First-principles data

Formula, Space group, Case, experiment, Theory, Result
Zr6CuAl2, P-62m, -, -, DFT (r2SCAN), mean Zr Bader volume 19.1 Å^3; mean Cu Bader volume 21.7 Å^3; mean Al Bader volume 24.5 Å^3
In₂Sr₃As₄, No. 15, -, -, hybrid DFT (HSE06), computed energy gap 1.23 eV
Rb₂CuV₂O₁₂P₂, No. 14, -, -, DFT (r2SCAN), mh* normal to the bc plane 5.1 m0; mh* along b 39 m0
Ba2Ag3GaAl4, P-4m2, -, -, DFT (r2SCAN), mean Ba Bader volume 26.5 Å^3; mean Ag Bader volume 29.3 Å^3; mean Ga Bader volume 25.9 Å^3; mean Al Bader volume 16.9 Å^3
TiIn₂SrF₈, No. 10, -, -, r2SCAN+U+rVV10 shifted to the HSE06 gap, "RI at 589 nm (34° from the c axis) 1.89; refractive index along the b axis at 589 nm 2.17; n (λ = 589 nm, E at 38° to a) 2.20"
scandium(I) chloride (ScCl), No. 166, -, -, r2SCAN+rVV10, density of electronic states at εF 0.60 per eV per atom
AuPd₃Yb₂Si₄, No. 115, -, -, DFT (r2SCAN), L* (CIELAB colour) 78; a* coordinate in CIELAB color space 3; CIELAB b* 12; CIELAB chroma C* 12
ordered LiHf₀.₅Zr₀.₅IrGe, No. 115, -, -, DFT (r2SCAN), number of electrons in occupied 5d states per Hf atom 3.2; DOS-weighted average of E − E_VBM over occupied Hf 5d states -2.36 eV; number of electrons in occupied 4d states per Zr atom 3.2; DOS-weighted average of E − E_VBM over occupied Zr 4d states -2.22 eV; number of electrons in occupied 5d states per Ir atom 8.0; DOS-weighted average of E − E_VBM over occupied Ir 5d states -2.89 eV
AcTl₅S₄, No. 12, -, -, r2SCAN+rVV10, splitting of the top two valence bands 0.54 eV
NiCoZr₂Sb₂, No. 122, -, -, DFT (r2SCAN), shear modulus 75.9 GPa; Young's modulus of elasticity 193 GPa; Poisson's ratio 0.27; ρ 7.99 g/cm^3; incompressibility K 139 GPa; universal anisotropic index 0.16
W₂PrRbO₈, No. 15, -, -, DFT (r2SCAN), electron effective mass m* 4.30 m0
BaAs2S4, Cc, -, -, r2SCAN+rVV10, m*h (∥ [101̄]) 1.8 m0; m*h (2° off [101]) 2.6 m0; mh* along b 5.8 m0
tripotassium bismuthide (K₃Bi), No. 185, -, K3Bi (P63/mmc): volume 45.17 Å³/atom (diffraction), r2SCAN+rVV10, V/N 44.0 Å³ per atom
GdLa₇O₁₂, No. 24, Gd-155 Mossbauer data, -, DFT (r2SCAN), gadolinium isomer shift δIS (rel. to source in SmPd₃ matrix) 0.52 mm/s; Gd quadrupole coupling constant -4.01 mm/s; EFG tensor eigenvalue Vzz for Gd -9.10 ×10²¹ V/m²; Gd quadrupolar asymmetry parameter ηQ 0.12
monoclinic manganese(II) metavanadate, -, -, -, r2SCAN+U shifted to the HSE06 gap, computed excess of the optical onset over the energy gap 0.17 eV; photon energy at which the direct absorption coefficient reaches 10 μm⁻¹ 2.87 eV; α_direct at λ = 589 nm 0.00 per μm; ideal solar conversion efficiency of a 0.5 micron thick PV cell without phonon-assisted absorption 13.9 %
Ti6Pt7Ga16, Fm-3m, -, -, DFT (r2SCAN), L* (CIELAB colour) 80; a* coordinate in CIELAB color space 0.00; CIELAB b* 4; CIELAB chroma C* 4
GaFeMnTa, No. 216, -, -, DFT (r2SCAN), unscreened intraband plasma energy 3.12 eV; energy of the lowest-lying plasmon 18.92 eV; solar absorptivity of the opaque material 48 %; T_lum (film thickness 10 nm) 23 %; average interband ε₂ between 800 and 2500 nm 32
LiB₂N₂H₁₁, No. 14, -, -, r2SCAN+rVV10, average net Bader charge per Li atom 0.89 e; average net Bader charge per B atom 1.94 e; average net Bader charge per N atom -1.41 e; average net Bader charge per H atom -0.18 e
Mg2Ni4Ga3, Cmce, -, -, DFT (r2SCAN), heat of formation -0.31 eV atom⁻¹
Bi₂Ba₂O₂Se₃, No. 12, -, -, r2SCAN+rVV10, "electron density-of-states effective mass 1.3 m0; effective density of states at the conduction band edge at 300 K 3.7e+19 cm^-3; energy separation to the next conduction band 0.73 eV; hole effective mass 0.56 m0; m*_DOS,h 0.83 m0; effective density of states in the valence band at 300 K 1.9e+19 cm^-3"
GaIr₂Ta₂Sb, No. 122, -, -, DFT (r2SCAN), "ratio of bulk modulus to shear modulus 2.44; longitudinal sound velocity 4.77 km s⁻¹; transverse sound velocity 2.45 km s⁻¹; average elastic wave velocity vm 2.75 km s⁻¹; T_Debye 307 K; κph,min 0.76 W/mK"
CuAgCa₂F₈, No. 2, -, -, r2SCAN+U, EFG tensor eigenvalue Vzz for Ag -13.5 ×10²¹ V/m²; Ag quadrupolar asymmetry parameter ηQ 0.42; EFG tensor eigenvalue Vzz for Ca 0.74 ×10²¹ V/m²; Ca quadrupolar asymmetry parameter ηQ 0.53; magnitude of the Ca quadrupole coupling constant 0.734 MHz; maximum calcium nuclear quadrupole resonance (NQR) frequency 0.153 MHz
ReRb₃Br₂F₆, No. 12, -, -, DFT (r2SCAN), magnetic polarization J 0.067 T
In₂SiSeS₂, No. 2, -, -, r2SCAN+rVV10, elastic constant C24 -1.9 GPa; elastic constant C25 0.6 GPa; elastic constant C26 -4.4 GPa; elastic constant C34 2.7 GPa; elastic constant C35 6.0 GPa; elastic constant C36 1.2 GPa
CoTi₂O₁₀P₂, No. 14, -, -, r2SCAN+U, elastic constant C11 243 GPa; elastic constant C12 72.5 GPa; elastic constant C13 90.5 GPa; elastic constant C22 125 GPa; elastic constant C23 75.6 GPa; elastic constant C33 172 GPa
Tl₅AsBr₈, No. 216, -, -, r2SCAN+rVV10, heat of formation -0.69 eV atom⁻¹
In₂RuNi, No. 123, -, -, DFT (r2SCAN), imaginary part of the dielectric constant due to interband transitions at 3 eV 7.8; imaginary part of the dielectric constant due to interband transitions at 5 eV 9.3
NpSc₃Na₄Se₈, No. 166, Np-237 Mossbauer data, -, DFT (r2SCAN), chemical isomer shift of neptunium with respect to NpAl₂ 19 mm/s
Mn₂O₃F, No. 38, -, -, hybrid DFT (HSE06), computed energy gap 1.71 eV
Zn₄Pt₂Ba, No. 136, -, -, DFT (r2SCAN), imaginary part of the dielectric constant due to interband transitions at 0.5 eV 32; imaginary part of the dielectric constant due to interband transitions at 0.75 eV 28; imaginary part of the dielectric constant due to interband transitions at 1 eV 25; imaginary part of the dielectric constant due to interband transitions at 1.25 eV 22; imaginary part of the dielectric constant due to interband transitions at 1.5 eV 20; imaginary part of the dielectric constant due to interband transitions at 2 eV 24
NiSeO₂, No. 5, -, -, r2SCAN+U+rVV10, "m*_DOS,h 4.3 m0; effective density of states in the valence band at 300 K 2.2e+20 cm^-3; splitting between the top valence band and the next same-spin band 0.18 eV"
C14H8Cl2N2O4, P-1, -, -, r2SCAN+rVV10, effective mass of electrons along the crystallographic a axis 12 m0